First-principles data

| formula | symmetry | case | method | remark | result | observed |
|---|---|---|---|---|---|---|
| orthorhombic V2MoW | Pmmm, No. 47 | - | GGA-PBEsol | - | near-Fermi-level density of states (DOS, window half-width ≈ 0.4 eV) 0.915 states/eV per atom; maximum phonon frequency at Γ (simulation cell) 314.6 cm⁻¹; mixing energy relative to VMo and VW in the Cmmm structure -0.195 meV per atom | - |
| tetragonal MgGa2SiN4 | I-42m, No. 121 | at 6 GPa | GW (G0W0 from r2SCAN) | - | calculated bandgap 4.85 eV | - |
| monoclinic Na2ZrSe3 | C2/m, No. 12 | - | GW (G0W0 from r2SCAN) | - | calculated bandgap 2.49 eV | - |
| orthorhombic Cs3TaSe2Po2 | Fmm2, No. 42 | - | r²SCAN | - | atomic volume 47.3 Å³ per atom | - |
| tetragonal BaCaW2O8 | I-4, No. 82 | - | LDA | doubtful: it includes the strain energy of another functional's geometry | mixing energy relative to CaWO4 and BaWO4 in the I41/a structure 35.57 meV per atom | - |
| hexagonal Mg2Si (magnesium silicide) | P-62m, No. 189 | - | GGA-PBEsol | - | elastic constant C33 102.3 GPa; elastic constant C44 32.34 GPa; Poisson's ratio from the Hill-averaged bulk and shear moduli 0.247; aggregate compressional wave velocity VP 7.056 km s⁻¹; isotropic aggregate VS 4.092 km s⁻¹; Debye temperature (elastic) 504.0 K | Mg2Si (Fm-3m): Poisson's ratio = 0.18, Debye temperature = 398 K |
| Ta2O5 | C2/m | at 12 GPa | GGA-PBEsol | - | lowest Γ-point phonon frequency excluding acoustic modes (imaginary reported as negative) -153.0 cm⁻¹; one-third of the trace of the high-frequency dielectric tensor 5.405; direction-averaged n(0) 2.325 | Ta2O5 (phase not stated) at ambient pressure: electronic permittivity = 4.84 (refractive index squared), refractive index = 2.28 (at 400 nm) |
| hexagonal Lu2In | P6_3/mmc, No. 194 | same cell size and shape as Y2In | SevenNet-l3i5 (machine-learned potential) | without LO-TO splitting | highest phonon wavenumber at q = 0 (without LO–TO splitting) 95 cm⁻¹ | - |
| monoclinic TlNbOBr4 | C2, No. 5 | - | rVV10 | - | atomic volume 27.5 Å³ per atom | - |
| Gd2BiO2 | I4/mmm | +1% uniaxial strain along [001], other dimensions held | r²SCAN | - | calculated bandgap 0.00 eV | - |
| hexagonal Ta2WN3 | P-62c, No. 190 | - | r²SCAN | - | density 14.52 g/cm3; average nearest-neighbor distance 2.069 angstrom; a-axis length 5.179 angstrom; unit-cell parameter c 5.786 angstrom; average distance from the W site to its 6 nearest neighbors 2.155 angstrom | - |
| rhombohedral InS (indium monosulfide) | R-3m, No. 166 | - | B1WC | - | calculated smallest direct gap 1.591 eV | InS (orthorhombic, Pnnm): smallest direct gap = 2.58 eV (single crystal, 10 K, optical absorption) |
| monoclinic Sr2SiO4 (strontium orthosilicate) | P2_1/m, No. 11 | - | HSE | - | B0 65 GPa | - |
| trigonal TiNb2Mo2N5 | P3m1, No. 156 | - | vdW-DF3-opt2 | - | calculated bandgap 0.00 eV | - |
| CaAl2Si2-type BaCd2As2 | P-3m1 | - | GGA-PBEsol | - | calculated smallest direct gap 0.292 eV | band gap = 0.73 eV (powder, photoluminescence) |
| Pt3IrSi2 | P-4m2 | - | GGA-PBEsol | - | atomic volume 15.0 Å³ per atom | - |